Formula, Symmetry, System, measured, Functional, Volume per atom [Å^3/atom]
LaHfNbO5, P42/m, -, -, r2SCAN, 13
Mn2BeAl, F-43m, -, -, r2SCAN, 12
NiMnTi2N4, P21/m, -, -, r2SCAN, 11
TiV4W3, P-4m2, -, -, r2SCAN, 15
Ge3MoN4, P-1, -, -, r²SCAN+rVV10, 14
CuF, I4/mmm, -, -, r2SCAN, 14
CaSn(CO3)2, R-3, -, -, r2SCAN, 13
Pd3Tl, P63/mmc, -, Pd3Tl (I4/mmm): volume = 16.11 Å³/atom (diffraction), r2SCAN, 17
MgHf3Mo, P213, -, -, r2SCAN, 20
LaAlSiS5, P21/c, -, -, r²SCAN+rVV10, 23
YSeF, R-3m, -, YSeF (Pnma): volume = 21.28 Å³/atom (diffraction), r²SCAN+rVV10, 21
Rb2ZnSb2Te5, Pnma, -, -, HSEsol, 35
ordered Cd0.5Zn0.5SnSb2, I-4, -, -, r²SCAN+rVV10, 33
MoSbS4, P1, -, -, r²SCAN+rVV10, 24
Mn2AlSi3B24, Pmn21, -, -, r2SCAN, 9
Ba3MgO4, Pmc21, -, -, r2SCAN, 20
Y2SbTe2, Ibam, -, -, r2SCAN, 31
TiVMn2, Fm-3m, -, -, r2SCAN, 13
Cu3MgFe8O16, P-4m2, -, -, r²SCAN+U, 11
SrZr2NbN5, P21/c, -, -, r2SCAN, 15
Mn4GaGe, P2/m, -, -, r2SCAN, 14
Zn2WO5, C2/m, no spin, -, r2SCAN, 14
K3BaNb4O12, Im-3m, -, -, r2SCAN, 13
Ti2SnO6, P21/c, -, -, r²SCAN+rVV10, 11
Li4AgO3, Pmmm, -, -, r2SCAN, 10
La2Co2S5, Pbam, -, -, r²SCAN+rVV10, 21
CuGaMo2O8, P2/c, -, -, r2SCAN, 11
CaCoCrVSe6, P-1, -, -, r2SCAN, 21
CrIr, P4/mmm, -, -, r2SCAN, 14
ScGeNbO6, Pnc2, -, -, r2SCAN, 11
Os3ReO8, Immm, -, -, r2SCAN, 11
InOF, Fddd, -, volume = 12.48 Å³/atom (diffraction), r2SCAN, 13